Compound; Space group; Case; Method; Compression modulus [GPa]; measured
Zn₄CdS₅; I-4m2, no. 119; -; Stillinger-Weber (force field); 75; -
HfZr5N6; P-6m2; -; PET-OMat-S (machine-learned potential); 233; -
TiTaNbIr9; P4mm; -; MACE-MPA-0 (machine-learned potential); 356; -
PtW₃; Pm-3m, no. 221; -; LDA; 347; -
Pt₅Pd₃; I4/mmm, no. 139; -; PET-OMat-S (machine-learned potential); 214; -
InTlI₂; P4/mmm, no. 123; -; PBEsol; 24; -
Sn₄RuIn; I4/mcm, no. 140; -; PBEsol; 76; -
Ta2Si2CGe3; Cmm2; -; PET-MAD-S 1.6 (machine-learned potential); 93; -
GaNiCo₂N; P4/mmm, no. 123; -; PET-OMat-S (machine-learned potential); 196; -
Ti₃SrBa₂O₉; P-3m1, no. 164; -; PBEsol; 182; -
rock-salt InAs; Fm-3m, no. 225; -; r²SCAN; 73; bulk modulus = 40.6 GPa (rock-salt, high-pressure phase, extrapolated to zero pressure, EDXD)
BP; P6₃/mmc, no. 194; -; GFN1-xTB (tight binding); 76; BP (cubic zinc-blende, F-43m): bulk modulus = 179 GPa (single crystal, 300 K, single-crystal synchrotron XRD in diamond anvil cell)
PdMg; R-3m; -; PET-MAD-S 1.6 (machine-learned potential); 86; -
Ga₄SbAs₃; P-43m, no. 215; at the lattice parameters of In₄SbAs₃; PET-MAD-S 1.6 (machine-learned potential); 24; -
Pt₃CaO₆; Cmmm, no. 65; -; MACE-MPA-0 (machine-learned potential); 167; -
CsH₂SbO₄; P2₁, no. 4; -; MACE-MPA-0 (machine-learned potential); 17; -